Computed values

We ran PBEsol on HfZr3Si4 in #59 (lattice fixed to that of HfTi3Si4) and found that its mean nearest-neighbour distance is 2.606 Å and its first-shell ⟨d⟩ at the Zr site is 2.787 Å. When MnGa4 in #229 ((001)-plane biaxial strain: +2.4%, cell clamped out of plane) is calculated with PBEsol, the calculated VBM–CBM gap is 0.00 eV. Measurements on unstrained MnGa4 (Im-3m) find a band gap of 0 eV (a metal, no gap). We ran PBE on LaBiRu2O6 in #146 and found that its DOS near EF (about ±0.2 eV) is 0.611 states/eV per atom, its degree of spin polarisation around EF is -70.45 % and its highest spin magnetic moment among all atomic sites is 0.841 μ_B. We ran LDA on ZrSiO4 in #216 (ε_biax = -1.5% in the (110) plane) (remark: without LO-TO splitting) and found that its highest optical phonon frequency at Γ is 1076 cm^-1. In experiments on unstrained ZrSiO4 (zircon, tetragonal, I41/amd), the highest zone-centre phonon is 1008 cm⁻¹ (Raman spectroscopy).